We ran PET-OMat-S+D3(BJ) (machine-learned potential) on a 2D form of Ga4Te2SeS in No. 8 (3-layer-thick film) and found that its cleavage energy Ecl is 0.30 J/m².
We ran PBEsol+D3 on a neutral Cl interstitial in CaFCl in P4/nmm (under +0.75% of biaxial strain in the (001) plane, 24-atom cell, from the pure elements) (remark: doubtful: it includes the strain energy of another functional's geometry) and found that its E_form is 3.49 eV.
We ran PBEsol on a (010)-oriented TiNbSi4 surface in No. 11 (t_film = 5.4 Å) and found that its γ_surf is 1.78 J/m².
In experiments on InP (P63mc), the band gap is 1.42 eV (nanostructure, 300 K, photoluminescence). When wurtzite InP in P63mc is calculated with HSE06@PBE, the calculated smallest valence-to-conduction band gap at the same k-point is 1.137 eV.
We ran PBEsol on a neutral Ge vacancy (next to 1 S and 5 Te) in Ge4STe3 in No. 6 (32-atom supercell, elemental reference states) and found that its E_form is 0.45 eV.
When a (110)-oriented monoclinic indium digermanate surface (t_film = 5.3 Å) is calculated with optB86b-vdW, the IP is 7.59 eV.
When a neutral Ti vacancy in SrPbTi2O6 in Pmm2 (30-atom cell, from the pure elements) is calculated with PBE, the E_form is 13.15 eV.
When Tl6SiGeF14 in No. 65 is calculated with PBEsol, the me* is 0.48 mₑ.
We ran PBE0@PBE on a 2D form of Sn2S3Se in No. 8 (2-layer-thick film) and found that its calculated energy band gap is 2.40 eV.
We ran MACE-MPA-0 (machine-learned potential) on La2IrAgSb2 in R3m and found that its c44 is 21.38 GPa, its Poisson's ratio (Voigt–Reuss–Hill average) is 0.338, its aggregate compressional wave velocity VP is 3.457 km/s, its polycrystalline transverse sound velocity is 1.709 km/s and its Debye temperature from elastic constants is 188.4 K.
We ran revTPSS on Ba2HgBi2 in No. 72 (remark: doubtful: it includes the strain energy of another functional's geometry) and found that its formation enthalpy is -0.78 eV atom⁻¹.
As measured, bulk TaTe2 (C2/m) has a band gap of 0 eV (metallic, no gap). We ran PBE+D3(BJ) on a 2D form of tantalum(IV) telluride in No. 194 (number of layers: 1) and found that its calculated energy band gap is 0.00 eV.
We ran PBE on MgHgSeTe in No. 8 and found that its shear modulus (VRH average) is 13.67 GPa and its isotropic Young's modulus in the Voigt–Reuss–Hill (VRH) scheme is 36.56 GPa.
When Pt replacing Fe in cadmium iron oxide in No. 141 (1 out of 8) is calculated with PBEsol (remark: doubtful), the lattice parameter c is 8.885 angstrom and the mean distance between the dopant and its 6 nearest neighbours is 2.025 angstrom.
When a (11-20) film of Sb (about 11 Å thick, with Bi for the outermost Sb) is calculated with PBEsol, the work function Φ is 4.03 eV.
When P replacing B in chromium monoboride in No. 63 (1 out of 12) is calculated with r2SCAN, the D(E) averaged from about 0.4 eV below to about 0.4 eV above EF is 0.630 states/eV per atom.
When YBi3Cl12 in No. 229 is calculated with LDA (remark: doubtful: the cell and its end members may not have kept one structure), the mixing enthalpy with respect to Pm-3m BiCl3 and Pm-3m YCl3 is 13.38 meV per atom.
When a (110)-oriented LiGe surface in No. 88 (t_film = 7.0 Å) is calculated with PBE, the D(E) averaged from about 0.2 eV below to about 0.2 eV above EF is 0.322 states/eV per atom.
When Sb replacing Ti in Ti3Si3N8 in No. 174 (1 out of 6) is calculated with r2SCAN (remark: doubtful: it includes the strain energy of another functional's geometry), the substitutional energy is 6.35 eV.
We ran PBEsol on RbKBi4 in No. 119 and found that its volume per atom is 35.5 A^3/atom.
We ran LAK on a 2D form of ScHO2 in No. 36 (number of layers: 1) and found that its E_vac − E_CBM is 0.86 eV.
We ran PBEsol on the (110) surface of PbCl2 in Fm-3m (4.9 Å film) and found that its IP is 6.82 eV.
When a neutral In-on-Ga antisite defect in In2GaAlP4 in No. 25 (32-atom supercell, elemental reference states) is calculated with MACE-MPA-0 (machine-learned potential), the E_form is 0.39 eV.
We ran PBEsol on a (100)-oriented Ni4GeSi surface in No. 31 (t_film = 5.6 Å) and found that its γ_surf is 2.06 J/m².